Calculated properties

In the lab, WN (phase not stated) shows a work function of 5 eV. At the DFT-r2SCAN level, delta-tungsten mononitride(11-20) surface (P-6m2) (5.7 Å thick film) shows an E_vac − EF of 4.56 eV.

According to DFT-PBE, double perovskite Ba2CaOsO6(110) surface (9.0 Å thick film) has an E_vac − EF of 3.59 eV.

At the DFT-PBE level, MoRuN2(100) surface (Pnnm) (9.9 Å thick film) shows an E_vac − EF of 4.78 eV.

At the DFT (LDA) level, NbSiC2(10-10) surface (P63mc) (13.8 Å thick film) shows an E_vac − EF of 4.95 eV.

At the DFT-PBE level, ordered Hf0.5Ti0.5C(11-20) surface (R-3m) (4.8 Å thick film) shows an E_vac − EF of 3.78 eV.

At the DFT-PBEsol level, the (001) surface of Cr2VAs2I2 (C2/m) (6.1 Å film) shows an E_vac − EF of 4.16 eV.

In experiments on Ni (Fm-3m), the work function is 5.22 eV. According to DFT-PBE, hcp nickel(0001) surface (P63/mmc) (10.2 Å thick film) has an E_vac − EF of 5.09 eV.

At the DFT-PBE level, AuCuSn2(11-20) surface (P-3m1) (4.3 Å thick film) shows an E_vac − EF of 4.39 eV.

At the DFT-PBE level, the (100) surface of CuAs2 (Pnnm) (7.1 Å film) shows an E_vac − EF of 4.21 eV.

According to DFT-PBE, RuPdSi2(001) surface (P21) (9.4 Å thick film) has an E_vac − EF of 4.80 eV.

At the DFT-r2SCAN level, Zr2AlN3(001) surface (I4/mmm) (20.0 Å thick film) shows an E_vac − EF of 2.65 eV.

At the DFT (LDA) level, the (110) surface of ZrTi2N3 (I4/mmm) (8.7 Å film) shows an E_vac − EF of 2.90 eV.

According to DFT-PBE, CaCo2Ge2(101) surface (I4/mmm) (11.1 Å thick film) has an E_vac − EF of 4.36 eV.

At the DFT-PBEsol level, a neutral Cu vacancy in a sheet of copper(II) telluride (32-atom host supercell) shows an E_vac − EF of 4.66 eV.

According to DFT-HSE06, a slab cut parallel to the (10-11) plane of antimony (approximately 11 Å thick) (remark: doubtful: this k-mesh is coarse for a metal) has an E_vac − EF of 4.87 eV.

According to r2SCAN+D3(BJ), a two-dimensional (2D) nanosheet of O1-cobalt dioxide (1-layer-thick film) has an E_vac − EF of 8.09 eV.

At the vdW-DF-cx level, RuNiAl2(110) surface (P4/mmm) (6.3 Å thick film) shows an E_vac − EF of 4.71 eV.

According to DFT-r2SCAN, a (0001) film of LiHg3 (about 7 Å thick, with Zn for the outermost Hg) has an E_vac − EF of 3.76 eV.

Experimentally, ZrN (Fm-3m) has a work function of 3.9 eV. At the DFT (LDA) level, zirconium mononitride(10-10) surface (P63/mmc) (11.0 Å thick film) shows an E_vac − EF of 3.61 eV.

According to DFT-PBE, Ti2Ni2GeSi(100) surface (Pmn21) (5.6 Å thick film) has an E_vac − EF of 4.50 eV.

According to DFT-PBEsol, a C-for-N substitution in a sheet of titanium nitride iodide (1 of 8 replaced) has an E_vac − EF of 5.28 eV.

At the DFT (LDA) level, a slab cut parallel to the (001) plane of MoPt (~10 Å thick ({10-10} of the parent hexagonal lattice), outermost Pt replaced by Ag) shows an E_vac − EF of 5.22 eV.

At the PW91 level, ordered TaAs0.5P0.5(010) surface (Imm2) (5.1 Å thick film) shows an E_vac − EF of 4.53 eV.

At the DFT-r2SCAN level, the (100) surface of PdNiGe2 (Pmn21) (5.3 Å film) shows an E_vac − EF of 4.45 eV.

In the lab, TiN (Fm-3m) shows a work function of 4.6 eV. According to BLYP, rock-salt titanium mononitride(001) surface (6.3 Å thick film) has an E_vac − EF of 2.67 eV.

According to DFT-r2SCAN, BeZrB(11-20) surface (P-6m2) (5.1 Å thick film) has an E_vac − EF of 3.91 eV.

At the DFT-PBE level, ordered Mg0.5Zn0.5O(11-20) surface (R-3m) (4.6 Å thick film) shows an E_vac − EF of 4.57 eV.

According to DFT-PBEsol, the (001) surface of B33 ZrNi (Cmcm) (4.0 Å film) has an E_vac − EF of 4.01 eV.

According to RPBE, a neutral Sb-on-Cd antisite in a sheet of Cd2SbPS6 (30-atom cell) (remark: doubtful) has an E_vac − EF of 4.60 eV.

As measured, TaS2 (P-3m1) has a work function of 5.2 eV. According to DFT-r2SCAN, a two-dimensional (2D) nanosheet of 1T-tantalum(IV) sulfide (1-layer-thick film) has an E_vac − EF of 5.15 eV.

At the DFT-PBE level, TiAl4(110) surface (C2/m) (9.0 Å thick film) shows an E_vac − EF of 4.18 eV.

At the DFT-PBEsol level, a two-dimensional (2D) nanosheet of ReSSe (remark: doubtful) shows an E_vac − EF of 4.20 eV.